β-TeO3, -1.6% uniaxial strain parallel to [0001]; TPSSh; computed bandgap: 2.59 eV; vs observed: unstrained TeO3 (VF3-type rhombohedral (phase I, beta-TeO3), R-3c): band gap 3.25 eV (powder)
SrMgBi4O8 (space group Cm); MACE-MPA-0+D3(BJ) (machine-learned potential) (remark: without LO-TO splitting); highest optical phonon frequency at Γ: 667 cm^-1